Simulation summary

formula & space group & case & method & remark & result & lab value \\
\hline
Al4 N3 P1 & P-43m & - & HSE06 hybrid DFT & - & calculated minimum direct band gap 0.730 eV & - \\
N6 Ti2 W3 Zr1 & P4/mmm & lattice fixed to that of Hf3ZrTi2N6 & HSE06 hybrid DFT & - & calculated E_gap 0.00 eV & - \\
Ba2 Cl1 In1 O3 & P4/nmm & - & GGA-PBEsol & - & mean atomic volume 18.8 Å³/atom & - \\
C1 In1 Ta1 W1 & P-6m2 & - & r²SCAN+SOC & - & mean atomic volume 15.1 Å³/atom & - \\
wurtzite MgSe & P63mc & -4.5% biaxial strain parallel to (10-10), zero out-of-plane strain & LMBJ & - & calculated E_gap 4.33 eV & unstrained MgSe (zincblende, F-43m): band gap 4.0 eV \\
monoclinic BaBiO3 & C2/m & -2% biaxial strain in the (001) plane & GGA-PBEsol & - & lowest zone-center optical phonon frequency (negative if imaginary) 68.53 cm^-1 & - \\
Be1 Te2 Zn1 & P-4m2 & -1.6% strain applied along the [110] axis & HSE06 hybrid DFT & - & calculated E_gap 2.44 eV & - \\
As1 In4 P2 Sb1 & P3m1 & biaxially strained by -2% in the (0001) plane & WC & - & mean atomic volume 27.3 Å³/atom & - \\
InGa2Ge & P4/mmm & - & HSE06 hybrid DFT & doubtful & density of electronic states g(E) within roughly 0.2 eV on either side of the Fermi level 0.417 states/eV per atom; ⟨v_F⟩ 11.49 10⁵ m/s & - \\
N1 Pt1 Sr2 Zn1 & P4/mmm & - & MS-B86bl & - & mean atomic volume 23.3 Å³/atom & - \\
Ga1 La2 Si2 & P4/mbm & - & GGA-PBEsol & - & bulk modulus B_0 65 GPa & - \\
Pd1 Pt1 Zn1 Zr1 & I-4m2 & - & BLYP & - & mean atomic volume 17.5 Å³/atom & - \\
S1 Se3 Zn4 & P3m1 & - & HSE06 hybrid DFT & - & mean atomic volume 22.4 Å³/atom & - \\
Br5 Rb2 S1 Ta1 & I4mm & lattice fixed to that of Cs2TaSBr5 & r2SCAN meta-GGA & - & direction-averaged optical dielectric constant 3.239; long-wavelength index of refraction (isotropic average) 1.800; Δn (n_e − n_o) 0.003 & - \\
cubic BAs & F-43m & - & GGA-PBEsol & - & calculated E_gap 1.08 eV & band gap 1.83 eV (zincblende, single crystal, UV-Vis transmission) \\
Ba2 O3 Sr1 & Cmcm & under an applied pressure of 6 GPa & r2SCAN meta-GGA & - & mean atomic volume 18.1 Å³/atom & - \\
Y1 Zn4 Zr1 & F-43m & - & GGA-PBEsol & - & density of electronic states g(E) within roughly 0.2 eV on either side of the Fermi level 1.153 states/eV per atom; Voigt–Reuss–Hill shear modulus 45.10 GPa; E_VRH 116.9 GPa; second-order elastic constant C11 152.3 GPa; second-order elastic constant C12 66.94 GPa; second-order elastic constant C44 46.78 GPa & - \\
Li2TlI3 & P-4m2 & - & GGA-PBEsol & without LO-TO splitting & highest phonon wavenumber at q = 0 (without LO–TO splitting) 361 cm^-1 & - \\
Be3 Cd1 S3 Se1 & R3m & - & DFT-LDA & - & formation enthalpy -0.86 eV atom⁻¹ & - \\
Cr1 Rh2 & P63/mmc & biaxially strained by -1% in the (11-20) plane & r2SCAN meta-GGA & - & perpendicular strain ε_⊥ along the (11-20) normal 0.590 % & - \\
Cs3LaSc2S6 & Cm & - & PET-OMat-S (machine-learned potential) & - & formation enthalpy -1.73 eV atom⁻¹ & - \\
Ge1 O4 Zr1 & Cmmm & - & N12 & - & lowest zone-center optical phonon frequency (negative if imaginary) 137.3 cm^-1; direction-averaged optical dielectric constant 4.670; long-wavelength index of refraction (isotropic average) 2.161 & - \\
Au1 La2 & R-3m & - & PET-OMat-S (machine-learned potential) & - & formation enthalpy -0.42 eV atom⁻¹ & - \\
Cs2SeCl4Br2 & I4/mmm & - & HLE16 & - & direction-averaged optical dielectric constant 2.969; long-wavelength index of refraction (isotropic average) 1.723; Δn (n_e − n_o) 0.102 & - \\